Simulation summary

SevenNet-l3i5 (machine-learned potential) run on RuPtGe2Si2 [R-3m] finished: ΔE_f = -0.3 eV/atom
DFT (r2SCAN) run on InBiSe2 [Cm] finished: atomic volume = 29 Å^3/atom
DFT (r2SCAN) run on scheelite-type SrMoO4, at 8 gigapascals finished: atomic volume = 13 Å^3/atom [experiment: SrMoO4 (I41/a) at ambient pressure: volume = 14.55 Å³/atom (diffraction)]
hybrid DFT (HSE06) run on Y2Fe2In [Cmmm] finished: bulk modulus B = 83 GPa
r²SCAN+D3(BJ)-ATM run on C16H16N2S4 [P-1], at 2 gigapascals finished: electron effective mass m* = 2.03 m0
PET-OMat-S (machine-learned potential) run on HgGa4As4S [R3m], (10-10) plane strained biaxially by +2.4% finished: atomic volume = 25 Å^3/atom
DFT (PBEsol) run on zinc-blende SiSn, (111) plane strained biaxially by -0.75% (remark: without LO-TO splitting) finished: ω_max(Γ) = 349 cm^-1
HSE06+D3 run on C2Cl16Si6 [P-1] finished: longest Si bond length in the first coordination shell = 2.027 Å
DFT (r2SCAN) run on VNiAs [Pnma], +3% uniaxial strain along [100] finished: average DOS within approximately ±0.4 eV of the Fermi level = 0.597 states/eV per atom, E(ε) − E(0) = 5.575 meV per atom, applied uniaxial stress (σ > 0 for tension) = 4.805 GPa
DFT (PBEsol) run on Mn2CoPd3 [Cmmm] finished: net magnetic moment μ = 1.7 μB per atom
CHGNet 0.3.0 (machine-learned potential) run on Sr2Os4GeP3 [Amm2], at 9 gigapascals finished: atomic volume = 17 Å^3/atom
PET-OMat-S+D3(BJ) (machine-learned potential) run on B2Al3AsSb4 [Cm] finished: Debye temperature from elastic constants = 323.0 K
MACE-MPA-0 (machine-learned potential) run on LiIr2AgO6 [R3], -1% uniaxial strain along [11-20] finished: E(ε) − E(0) = 0.456 meV per atom, applied uniaxial stress (σ > 0 for tension) = -1.323 GPa
DFT (r2SCAN) run on La3AuGa5 [P-62m] finished: atomic volume = 23 Å^3/atom
hybrid DFT (HSE06) run on Ti4Pd3Au [Pm], cell parameters taken from Zr4Pd3Au finished: average DOS within approximately ±0.2 eV of the Fermi level = 0.585 states/eV per atom
optB88-vdW run on CsAuF4 [P4/mmm] finished: average DOS within approximately ±0.2 eV of the Fermi level = 0.161 states/eV per atom